Zn$_{6}$S$_{3}$Te$_{2}$Se in C2, No. 5 / PBEsol (remark: doubtful) / mean high-frequency relative permittivity 7.448 / long-wavelength index of refraction (isotropic average) 2.729
ordered In$_{0.5}$Al$_{0.5}$P in R3m, No. 160, +3% biaxial strain parallel to (11$\bar{2}$0) / r2SCAN+D4 / mean high-frequency relative permittivity 8.583 / long-wavelength index of refraction (isotropic average) 2.930 [lab value: In0.5Al0.5P (alloy, F-43m): refractive index = 2.9251 (film, at 1735.21 nm, spectroscopic ellipsometry at 1.735 µm)]
Sr$_{2}$GaBiO$_{6}$ in C2/m, No. 12 / r2SCAN (remark: doubtful) / mean high-frequency relative permittivity 5.101 / long-wavelength index of refraction (isotropic average) 2.259
TlTeO$_{3}$F in P2$_{1}$/m, No. 11 / r2SCAN+D3(BJ) / mean high-frequency relative permittivity 4.000 / long-wavelength index of refraction (isotropic average) 2.000
ordered Cd$_{0.5}$Mg$_{0.5}$S$_{0.5}$Se$_{0.5}$ in R3m, No. 160, +0.75% biaxial strain parallel to (0001) / PBEsol (remark: doubtful) / mean high-frequency relative permittivity 5.655 / long-wavelength index of refraction (isotropic average) 2.378
CsO$_{4}$I in I4$_{1}$/amd, No. 141 / PBEsol / mean high-frequency relative permittivity 2.674 / long-wavelength index of refraction (isotropic average) 1.635 / n$_{e}$ − n$_{o}$ 0.001
NaTl$_{3}$Br$_{4}$ in Cmmm, No. 65 / r2SCAN / mean high-frequency relative permittivity 4.128 / long-wavelength index of refraction (isotropic average) 2.032
ordered Cs$_{1.5}$K$_{0.5}$AgAs in Pm, No. 6 / HLE16 / mean high-frequency relative permittivity 5.181 / long-wavelength index of refraction (isotropic average) 2.276
Ba2Ca2SiGeS8 in Pm / r2SCAN+D3(BJ)-ATM / mean high-frequency relative permittivity 4.647 / long-wavelength index of refraction (isotropic average) 2.156
CaTlO$_{6}$Cl in P312, No. 149 / PBEsol (remark: doubtful) / mean high-frequency relative permittivity 4.483 / long-wavelength index of refraction (isotropic average) 2.117
Na$_{2}$AgPO$_{4}$ in I$\bar{4}$2m, No. 121 / r2SCAN+D3(BJ)-ATM / mean high-frequency relative permittivity 2.750 / long-wavelength index of refraction (isotropic average) 1.658 / n$_{e}$ − n$_{o}$ -0.114
cubic KTaO$_{3}$, +2.4% [001]/[110] shear strain / r2SCAN / mean high-frequency relative permittivity 4.913 / long-wavelength index of refraction (isotropic average) 2.216 [lab value: unstrained KTaO3 (Pm-3m): electronic permittivity = 4.3 (single crystal, infrared reflectivity), refractive index = 2.229 (single crystal, at 633 nm)]
ordered Zn$_{0.25}$Cd$_{0.75}$S$_{0.75}$Se$_{0.25}$ in P3m1, No. 156, under 1 GPa pressure / SG4 (remark: doubtful) / mean high-frequency relative permittivity 6.613 / long-wavelength index of refraction (isotropic average) 2.571
ZrIrP in F-43m / PBEsol (remark: doubtful) / mean high-frequency relative permittivity 16.82 / long-wavelength index of refraction (isotropic average) 4.101
AlGa$_{2}$P$_{2}$Sb in Cm, No. 8, +1% biaxial strain parallel to (100) / r2SCAN (remark: doubtful) / mean high-frequency relative permittivity 10.32 / long-wavelength index of refraction (isotropic average) 3.212
CsHO in Cmc2$_{1}$, No. 36 / AK13 / mean high-frequency relative permittivity 2.513 / long-wavelength index of refraction (isotropic average) 1.585
Mg2SiGePSb3 in P1 / r2SCAN+D3(BJ) (remark: doubtful) / mean high-frequency relative permittivity 11.33 / long-wavelength index of refraction (isotropic average) 3.366
K$_{2}$PtS$_{2}$ in Immm, No. 71 / r2SCAN / mean high-frequency relative permittivity 4.967 / long-wavelength index of refraction (isotropic average) 2.229
K$_{2}$TlInCl$_{8}$ in I$\bar{4}$, No. 82 / r2SCAN / mean high-frequency relative permittivity 2.750 / long-wavelength index of refraction (isotropic average) 1.658 / n$_{e}$ − n$_{o}$ -0.011
Al$_{6}$NP$_{5}$ in P3m1, No. 156 / PBEsol (remark: doubtful) / mean high-frequency relative permittivity 8.353 / long-wavelength index of refraction (isotropic average) 2.890
Ga$_{2}$AlBP$_{4}$ in R3m, No. 160, -1.5% biaxial strain parallel to (11$\bar{2}$0) / r2SCAN (remark: doubtful) / mean high-frequency relative permittivity 9.054 / long-wavelength index of refraction (isotropic average) 3.009
CsLi2F3 in I4/mmm / r2SCAN / mean high-frequency relative permittivity 2.293 / long-wavelength index of refraction (isotropic average) 1.514 / n$_{e}$ − n$_{o}$ 0.000
CdLa$_{2}$SiO$_{6}$ in R$\bar{3}$, No. 148 / AM05 / mean high-frequency relative permittivity 4.894 / long-wavelength index of refraction (isotropic average) 2.212 / n$_{e}$ − n$_{o}$ -0.074
NaGaSi in P6$_{3}$/mmc, No. 194 / PBEsol (remark: doubtful) / mean high-frequency relative permittivity 29.64 / long-wavelength index of refraction (isotropic average) 5.444
Ra$_{4}$SO$_{3}$ in C2/m, No. 12 / PBEsol / mean high-frequency relative permittivity 4.824 / long-wavelength index of refraction (isotropic average) 2.196
GaP in P4$_{2}$/mnm, No. 136 / PBEsol (remark: doubtful) / mean high-frequency relative permittivity 10.02 / long-wavelength index of refraction (isotropic average) 3.165 [lab value: GaP (F-43m): electronic permittivity = 9.1 (300 K), refractive index = 3.45 (at 560 nm)]
PbMg4SeTe4 in I4/mmm, at 4 GPa / PBEsol (remark: doubtful) / mean high-frequency relative permittivity 12.28 / long-wavelength index of refraction (isotropic average) 3.504
CdHfF6 in Fm-3m / r2SCAN / mean high-frequency relative permittivity 2.007 / long-wavelength index of refraction (isotropic average) 1.417 / n$_{e}$ − n$_{o}$ 0.000
Na$_{2}$In$_{3}$Cl$_{5}$ in C2/m, No. 12 / r2SCAN / mean high-frequency relative permittivity 4.295 / long-wavelength index of refraction (isotropic average) 2.072
AgAuBi$_{2}$O$_{4}$ in C2/m, No. 12 / r2SCAN / mean high-frequency relative permittivity 5.956 / long-wavelength index of refraction (isotropic average) 2.441
thortveitite (Sc$_{2}$Si$_{2}$O$_{7}$) in C2/m, No. 12 / PBEsol / mean high-frequency relative permittivity 3.597 / long-wavelength index of refraction (isotropic average) 1.897 [lab value: refractive index = 1.793 (thortveitite, single crystal, at 589 nm, middle principal value)]
MgZn4SeTe4 in Imm2, +1.2% uniaxial strain along [001] / PBEsol (remark: doubtful) / mean high-frequency relative permittivity 8.049 / long-wavelength index of refraction (isotropic average) 2.837